| Formula | Symmetry | System | Theory | Volume per atom [A^3/atom] | experimental value |
|---|---|---|---|---|---|
| MgCdP4 | Pc | - | r²SCAN | 23.2 | - |
| full-Heusler TiFe2Ge | Fm-3m | - | r²SCAN | 11.8 | - |
| Hf3Si2N3 | I4/mmm | - | PBEsol | 12.6 | - |
| Ta6CoZnCu8O24 | R-3 | - | r²SCAN+U | 10.8 | - |
| ZrMg | Pm-3m | - | r²SCAN | 21.8 | - |
| nickel orthoborate (Ni3(BO3)2) | P6/m | no spin | r²SCAN+U | 15.8 | Ni3(BO3)2 (Pnnm): volume 9.07 Å³/atom (diffraction) |
| PtOsRe8 | P21/m | - | r²SCAN | 14.6 | - |
| Be3MgNOF9 | P3c1 | - | r²SCAN+rVV10 | 11.5 | - |
| MnGe7O16 | Immm | - | HSE06 | 9.3 | - |
| ZnCaSrP2 | Cmc21 | - | r²SCAN | 24.5 | - |
| W7O18(PO4)2 | P321 | - | r²SCAN+U | 15.1 | - |
| Co2Er3Ge4 | C2/m | - | r²SCAN | 18.2 | - |
| Lu2NiB3C3Bi | R3 | - | r²SCAN | 14.6 | - |
| Th(CN2)2 | Fddd | - | r²SCAN+rVV10 | 13.0 | - |
| Ga2MgTe2 | I41/amd | - | r²SCAN+rVV10 | 30.2 | - |
| cubic spinel zinc thioaluminate | - | - | r²SCAN+rVV10 | 17.8 | volume 17.88 Å³/atom (diffraction) |